With HSE06, we obtain for hexagonal indium bismuth oxide (InBiO2) (space group #194) (-3.6% biaxial strain in the (11-20) plane) a calculated bandgap of 0.00 eV. With MACE-MPA-0 (machine-learned potential), we obtain for cubic ordered Mg0.75Hg0.25S (space group #215) (+3% biaxial strain in the (110) plane) an average volume per atom of 25.0 Å³/atom. Calculations on Cu3SbS4 (space group P-43m) (+1.2% uniaxial strain along [111]) with r²SCAN yield an average volume per atom of 19.5 Å³/atom. Measurements on unstrained Cu3SbS4 (I-42m) find a volume of 19.49 Å³/atom (diffraction). With GGA-PBEsol, we obtain for Sc3Zn2Ga (space group P-3m1) a density of states within about 0.2 eV of the Fermi energy of 0.796 states/eV per atom. With HSE06, we obtain for orthorhombic indium(II) sulfide (space group #58) (-1% biaxial strain in the (100) plane) a calculated bandgap of 2.38 eV. In the lab, unstrained InS (Pnnm) shows a band gap of 1.9 eV (single crystal, 300 K, optical measurements). Calculations on monoclinic ordered Cd0.5Zn0.5Se0.25Te0.75 (space group #8) with HSE06 yield a calculated lowest direct band-gap energy E_dir of 1.476 eV and a harmonic mean of the directional hole effective masses of 0.249 mₑ. Calculations on tetragonal ordered InP0.8Sb0.2 (space group #82) with HSE06 yield an a of 9.519 Å, a c lattice constant of 6.030 Å, a mass density of 4.982 g/cm3, a mean NN distance of 2.582 Å and an average bond length from In to its 4 closest atoms of 2.612 Å. With PET-OMat-S (machine-learned potential), we obtain for hexagonal thallium cobalt trichloride (space group #194) (-0.8% biaxial strain in the (10-10) plane) (remark: without LO-TO splitting) a highest phonon wavenumber at q = 0 (without LO–TO splitting) of 255 1/cm. Calculations on monoclinic ditin trioxide (space group #12) (+1% biaxial strain in the (001) plane) with MACE-MPA-0+D3(BJ) (machine-learned potential) yield a min. optical phonon freq. at Γ (imag. as negative) of 63.55 1/cm. Calculations on monoclinic ordered In0.5Ga0.5S (space group #11) (+2.4% biaxial strain in the (010) plane, other dimensions held) with MACE-MPA-0 (machine-learned potential) yield a min. optical phonon freq. at Γ (imag. as negative) of 22.67 1/cm. Calculations on orthorhombic Ta-Cu compound TaCu5 (space group #65) with r²SCAN yield a min. optical phonon freq. at Γ (imag. as negative) of 98.25 1/cm. With GGA-PBEsol, we obtain for tetragonal V-Ni-Ga compound VNiGa2 (space group #123) a min. optical phonon freq. at Γ (imag. as negative) of 142.3 1/cm, a ρ_ph(300 K) in the ab plane of 32.51 μΩ-cm, a phonon contribution to the c-axis resistivity at room temperature of 35.52 μΩ-cm, an EPC constant λ of 0.723 and an electron MFP at room temperature of 5.384 nm.